Formula, Symmetry, Case, Theory, Remark, Result, experiment
Ba₄Mg₄Ag₄AlGa₃, R3m, -, PET-OMAD-S (machine-learned potential), -, elastic Debye temperature 186.8 K, -
rhombohedral BaCeO3, R-3c, "(11-20) surface, 9.4 Å film", r2SCAN, -, ionization potential 5.17 eV, -
Rh₈Ni₆SnGe, Cmmm, -, MACE-MPA-0 (machine-learned potential), -, bulk modulus 211 GPa, -
Ga₃Al₃PAs₅, Pmm2, -, SCAN, -, calculated widest gap near the Fermi level 1.664 eV; calculated gap between filled and empty levels 1.664 eV, -
La₂PdGe₂, C2/m, "Ni-on-Pd substitution (Ni_Pd), 1 in 6", HSE06, -, substitution energy 1.05 eV, -
Ti₂IrPdCu₂Al₂, P-4m2, "Li-on-Pd substitution (Li_Pd), 1 in 4", PBEsol, -, substitution energy 1.87 eV, -
chalcopyrite silver aluminum sulfide, -, "Mo-on-Ag substitution (Mo_Ag), 1 in 8", r2SCAN+rVV10, doubtful, calculated widest gap near the Fermi level 0.569 eV, "undoped AgAlS2 (I-42d): band gap 3.13 eV (single crystal, room-temperature gap)"
CrTi2ZrN4, R3m, -, r2SCAN, -, formation energy -1.61 eV per atom, -
wurtzite gallium phosphide, -, "Ta-on-Ga substitution (Ta_Ga), 1 in 18", MACE-MPA-0 (machine-learned potential), -, substitution energy 1.39 eV, -
(110) Ta₅Mn₄Fe surface, P4/mmm, 8.6 Å film, HSE06, -, net magnetic moment 0.59 μB per atom, -
CeSeH, P6₃/mmc, "As-on-Se substitution (As_Se), 1 in 8", PBEsol+SOC, -, "net spin moment of the cell 6.481 μB; largest spin moment on one atom 0.786 μB; largest orbital moment on one atom, in size 0.774 μB", -
NiAs-type scandium monotelluride, -, "vanadium-on-Sc substitution, 1 in 24", r2SCAN, -, substitution energy 1.72 eV, -
(110) Y₅Cu₄Ga surface, P4/mmm, 9.7 Å film, r2SCAN, -, density of states within about 0.2 eV of the Fermi level 0.753 states/eV per atom, -
CaLa₂Bi₉, P4/mmm, "neutral B in an interstitial position (Bᵢ), 24-atom cell, from the pure elements", PBEsol, -, formation energy 2.44 eV, -
Mo₃S₂Se₄, Cm, "two-dimensional crystal, 1 layer", HSE06+D3(BJ), -, mean electron effective mass 0.43 electron masses, -
Cd₃ZnSSe₃, P3m1, "Bi-on-Se substitution (Bi_Se) (site 2 of 3), 1 in 12", PBEsol, "doubtful: the moment doesn't fit the electron count, so bands are partly filled on this k-mesh", calculated gap between filled and empty levels 0.000 eV, -
KSrCaBiO5, Imm2, -, MACE-MPA-0 (machine-learned potential), doubtful: the cell and its end members may not have kept one structure, energy of mixing from KSr2BiO5 and KCa2BiO5 in the Immm structure 7.560 meV/atom, -
Li2BaSiSSe3, Cm, "As substituting for S, 1 in 8", HSE06, -, lattice constant a 8.354 Å; lattice constant b 9.742 Å; lattice constant c 6.337 Å; mean distance from the doped site to its nearest neighbour 2.298 Å; change in volume per atom 0.629 %, -
Ca₂MgPt₂, -, "(100) thin film, about 9 Å thick, with Ba for the outermost Ca", HISS, -, calculated band gap 0.00 eV, -
LiCd₂AlSe₄, I-4, "neutral Se vacancy (V_Se), 40-atom cell", HSE06, -, calculated widest gap near the Fermi level 2.467 eV; calculated gap between filled and empty levels 2.467 eV, -
Ga7AlN5P3, P3m1, "As substituting for N (site 5 of 5), 1 in 15", PBEsol, -, substitution energy 1.54 eV, -
(010) BaSr₂RhO₅ surface, Immm, 5.9 Å film, PBEsol+DMFT, -, largest lasting moment of a d shell in the paramagnet 0.715 μB; largest instantaneous moment of a d shell 1.391 μB, -
RhPtSi, F-43m, "Zn-on-Pt substitution (Zn_Pt), 1 in 8", r2SCAN+SOC, -, density of states within about 0.4 eV of the Fermi level 0.264 states/eV per atom, -
(010) Y₂Rh₂In surface, Immm, 8.7 Å film, PBEsol, -, calculated band gap 0.00 eV, -